Simulation summary

Ga2PAs in P-4m2 (on the lattice of In2PAs) was studied in DFT (PBE) (remark: without LO-TO splitting), where its highest zone-center phonon equals 246 cm⁻¹.
Within DFT-LDA, L10 NiCu in P4/mmm (-0.8% biaxial strain in the (001) plane) is found to have a lowest optical phonon at the zone centre (negative if imaginary) of 195.9 cm⁻¹.
YIn2Al2N5 in Cm was studied in DFT (PBE), where its volume equals 14 Å³ per atom.
Within PBE+D3(BJ), matlockite-type SrFBr in P4/nmm (remark: doubtful) is found to have a hole mass (harmonic mean over directions) of 1.230 m_e.
Within WC, WC-type VN is found to have a bulk modulus of 360 GPa. In the lab, VN (B1, Fm-3m) shows a bulk modulus of 268 GPa (film on MgO substrate, may not reflect bulk value).
Ga4TeSe2S in P3m1 was studied in PBE+D3(BJ), where its elastic constant C13 equals 11.87 GPa, its elastic constant C33 equals 35.66 GPa and its elastic constant C44 equals 11.49 GPa.
Within DFT (PBEsol), MnFePtPd in P4mm (remark: not the ground state) is found to have a formation energy of -0.1 eV per atom.
CuZr in Cm was studied in DFT (PBE), where its density equals 7.294 g/cm³, its mean distance to the nearest neighbour equals 2.659 Å, its lattice constant a equals 6.502 Å, its lattice constant b equals 8.273 Å, its β of the conventional cell equals 106.0 ° and its shortest distance from Cu to another atom equals 2.556 Å. When CuZr (amorphous, metallic glass) is measured, the density is 7.33 g/cm³.
Al2PAs in P3m1 was studied in GW (G0W0 from PBE), where its calculated smallest direct gap equals 2.587 eV.
Bi2Te3 in R-3m was studied in PBE+D3(BJ), where its bulk modulus equals 38 GPa. When it is measured, the bulk modulus is 32.5 GPa (alpha, rhombohedral tetradymite).
A sheet of CPH6F was studied in PW91 (remark: doubtful), where its electron effective mass equals 0.75 electron masses.
TiVO4 in I-4m2 (started as Pmn21) was studied in PET-OMat-S (machine-learned potential), where its highest zone-centre vibration of the computed cell equals 597.4 cm⁻¹ and its energy relative to the P-421m structure equals 7.25 meV/atom.
Within DFT (PBE), Co2GeSi in Pmma is found to have a volume of 12 Å³ per atom.
HfZrTi2O8 in I-4 (on the lattice of HfZrGe2O8) was studied in PW91, where its calculated band gap equals 3.3 eV.
Within DFT-LDA, HfTiGeSi3 in C2 is found to have a lattice constant a of 4.912 Å, a lattice constant b of 8.411 Å, a lattice constant c of 4.990 Å, a density of 7.085 g/cm³, a mean distance to the nearest neighbour of 2.581 Å and a β of the conventional cell of 119.4 °.
A freestanding sheet of BiBr3 was studied in DFT (PBE), where its mean distance to the nearest neighbour equals 2.908 Å, its height between the outermost atoms equals 3.363 Å, its lattice constant a equals 7.398 Å and its mean distance from the Br site to its 2 nearest neighbours equals 2.908 Å.
Within PBE+D3(BJ), MoSeTe in P3m1 is found to have an energy relative to the P-6m2 order with 0% unlike pairs of -0.270 meV/atom.
Within rVV10, GeBiSbTe4 in R-3m (-1% uniaxial strain along [1-100]) is found to have a lattice constant a of 4.371 Å, a lattice constant c of 83.68 Å, a density of 6.544 g/cm³, a mean distance to the nearest neighbour of 3.063 Å, a shortest distance from Te to its first shell of neighbours of 3.049 Å and a longest distance from Te to its first shell of neighbours of 3.314 Å.
Within DFT (PBEsol), In2Al3P2As3 in R3m (at 2 GPa) (remark: without LO-TO splitting) is found to have a highest zone-center phonon of 436 cm⁻¹.
quartz-type AlAsO4 was studied in DFT (PBEsol), where its calculated band gap equals 4.0 eV.
Within DFT (PBE), B1 InN is found to have a volume of 13 Å³ per atom. When InN (P63mc) is measured, the volume is 15.39 Å³/atom (diffraction).
BiRuAl2O6 in R3 (on the lattice of BiRuFe2O6) was studied in DFT (PBE), where its magnetic moment equals 0.1 μB per atom.
Within DFT (PBEsol), Ba2ZrSnO6 in P4/mmm (+0.5% biaxial strain in the (001) plane) (remark: doubtful) is found to have a hole mass (harmonic mean over directions) of 1.166 m_e.
Within DFT (PBEsol), MgGaScO4 in Imma (on the lattice of MgGaAlO4) is found to have a mean distance to the nearest neighbour of 1.920 Å and a mean distance from the Sc site to its 6 nearest neighbours of 2.030 Å.
cubic antiperovskite Ba3NAs (on the lattice of Ba3NP) was studied in DFT (PBEsol), where its mean distance to the nearest neighbour equals 2.904 Å and its mean distance from the As site to its 12 nearest neighbours equals 3.792 Å.
Within PET-OMat-S+D3(BJ) (machine-learned potential), InGa2Al3As6 in Cm (-0.5% biaxial strain in the (001) plane) is found to have an energy relative to the unstrained cell of 0.505 meV/atom and a mean in-plane stress, positive in tension of -0.716 GPa.
Within r2SCAN+D3(BJ)-ATM, Hf2ZrGe3N8 in P1 is found to have an electron effective mass of 1.32 electron masses.
WMo2S6 in Cm was studied in vdW-DF2, where its hole mass (harmonic mean over directions) equals 0.755 m_e.
Ag3In3SnSb in Pmm2 (+1.2% uniaxial strain along [010]) was studied in DFT (PBEsol), where its density of states within about 0.2 eV of the Fermi level equals 0.374 states/eV per atom and its uniaxial stress, positive in tension equals 0.846 GPa.
TaWMo in Fmm2 (+1.6% biaxial strain in the (001) plane, other dimensions held) was studied in DFT-LDA, where its density of states within about 0.2 eV of the Fermi level equals 0.484 states/eV per atom, its mean Fermi velocity equals 7.679 10⁵ m/s, its energy relative to the unstrained cell equals 14.95 meV/atom and its mean in-plane stress, positive in tension equals 9.200 GPa.
PbMn5SeTe5 in P3m1 (on the lattice of PbMg5SeTe5) was studied in DFT (PBE), where its largest spin moment on one atom equals 4.376 μB.
Within DFT-LDA, a freestanding sheet of TaMoSe4 (remark: doubtful: it includes the strain energy of another functional's geometry) is found to have a formation energy of -0.7 eV per atom.